Calculated properties

YLuO3 (P3m1), -2% biaxial strain in the (11-20) plane by mBJ => theoretical minimum direct band gap 6.320 eV
Zn3S2Se (Cc), -2.4% uniaxial strain along [100] by HSE06@PBE => theoretical minimum direct band gap 3.161 eV
Sr2CaTi3O9 (P4/mmm) by AM05 => theoretical minimum direct band gap 2.239 eV
TiO2 (P42/nmc), at 16 GPa by HSE06 => theoretical minimum direct band gap 4.049 eV; vs lab value: TiO2 (anatase, I41/amd) at ambient pressure: smallest direct gap = 3.5 eV
Ba2ZrPbO6 (Fm-3m) by HSEsol => theoretical minimum direct band gap 3.933 eV
TiSiO4 (I41md) by r2SCAN+rVV10 => theoretical minimum direct band gap 2.070 eV
Ge2SbInTe5 (P3m1) by HSEsol => theoretical minimum direct band gap 0.873 eV
Ga2S3 (R-3c) by HSE06 => theoretical minimum direct band gap 1.443 eV; vs lab value: Ga2S3 (Cc): band gap = 3.4 eV
ordered ZnSe0.25S0.75 (P-43m), at 5 GPa by rSCAN => theoretical minimum direct band gap 2.628 eV
ordered Mg0.5Zn0.5O (R-3m), -3% uniaxial strain along [0001] by GW (G0W0 from PBEsol) => theoretical minimum direct band gap 5.046 eV; vs lab value: Mg0.5Zn0.5O (alloy, P63mc): band gap = 4.5 eV (film)
Sn3GeSi2N8 (Pm), -1% uniaxial strain along [001] by HSE06@PBE => theoretical minimum direct band gap 2.341 eV
monoclinic CsH2PO4 (P21/m) by HSE06 => theoretical minimum direct band gap 7.190 eV